Crystal, Symmetry, Case, lab value, Theory, Result
BaLi₂, No. 191, on the lattice of BaAu2, -, PBE+D3(BJ), density of states N(E) averaged over approximately E_F ± 0.2 eV 0.747 states/eV per atom; mean Fermi velocity ⟨v_F⟩ 3.850 10⁵ m/s
As₂Sc₂Se₂Zr, No. 47, +4.5% biaxial strain in the (010) plane, -, r²SCAN, density of states N(E) averaged over approximately E_F ± 0.2 eV 0.424 states/eV per atom
MoSe₄Ta, No. 187, -, -, rev-vdW-DF2, density of states N(E) averaged over approximately E_F ± 0.2 eV 0.442 states/eV per atom
InY₂, No. 194, -, -, vdW-DF-cx, density of states N(E) averaged over approximately E_F ± 0.2 eV 1.303 states/eV per atom
AlCuTe₂, No. 38, -, -, WC, density of states N(E) averaged over approximately E_F ± 0.2 eV 0.245 states/eV per atom; mean Fermi velocity ⟨v_F⟩ 8.747 10⁵ m/s
OY, No. 216, -2% biaxial strain in the (110) plane, -, optB88-vdW, density of states N(E) averaged over approximately E_F ± 0.2 eV 0.745 states/eV per atom; mean Fermi velocity ⟨v_F⟩ 3.930 10⁵ m/s
SiTe₆Ti₂, No. 12, -, -, PBE+D3(BJ), density of states N(E) averaged over approximately E_F ± 0.2 eV 0.456 states/eV per atom
C₂HfNb, No. 123, -, -, GGA-PBE, density of states N(E) averaged over approximately E_F ± 0.2 eV 0.304 states/eV per atom; mean Fermi velocity ⟨v_F⟩ 6.986 10⁵ m/s; G_H 194.3 GPa; polycrystalline Young's modulus (Hill) 469.0 GPa; elastic stiffness constant C11 513.6 GPa; elastic stiffness constant C12 167.3 GPa
BiS, No. 225, -, -, GGA-PBE, density of states N(E) averaged over approximately E_F ± 0.2 eV 0.751 states/eV per atom; mean Fermi velocity ⟨v_F⟩ 8.084 10⁵ m/s
C₂MoZr, No. 123, +0.75% uniaxial strain along [001], -, LDA, density of states N(E) averaged over approximately E_F ± 0.2 eV 0.422 states/eV per atom; mean Fermi velocity ⟨v_F⟩ 6.277 10⁵ m/s
InN, P-6m2, -, -, GGA-PBEsol, density of states N(E) averaged over approximately E_F ± 0.2 eV 0.163 states/eV per atom; mean Fermi velocity ⟨v_F⟩ 4.068 10⁵ m/s; ΔE relative to the WZ phase 540.8 meV per atom
L10 PdZn, No. 123, -0.8% uniaxial strain along [001], -, PBE+SOC, density of states N(E) averaged over approximately E_F ± 0.2 eV 0.212 states/eV per atom; mean Fermi velocity ⟨v_F⟩ 11.31 10⁵ m/s
NbS₂, No. 141, -, -, GGA-PBE, density of states N(E) averaged over approximately E_F ± 0.2 eV 0.368 states/eV per atom
Co₂O₅Sr₂, No. 123, spins ferromagnetic, "SrCoO2.5 (Ima2): ordered moment 3.12 μB (for Co, give or take 0.13, the larger of two, on the octahedral site, at 10 K, by neutron diffraction, on a powder)", r²SCAN, density of states N(E) averaged over approximately E_F ± 0.2 eV 0.401 states/eV per atom; degree of spin polarisation around E_F -79.92 %; maximum site-projected spin moment 2.331 μ_B
SeSnTe, No. 156, on the lattice of PtSeTe, -, optB88-vdW, density of states N(E) averaged over approximately E_F ± 0.2 eV 0.425 states/eV per atom
TaGe, P63/mmc, -, -, revTPSS, density of states N(E) averaged over approximately E_F ± 0.2 eV 0.889 states/eV per atom; mean Fermi velocity ⟨v_F⟩ 3.819 10⁵ m/s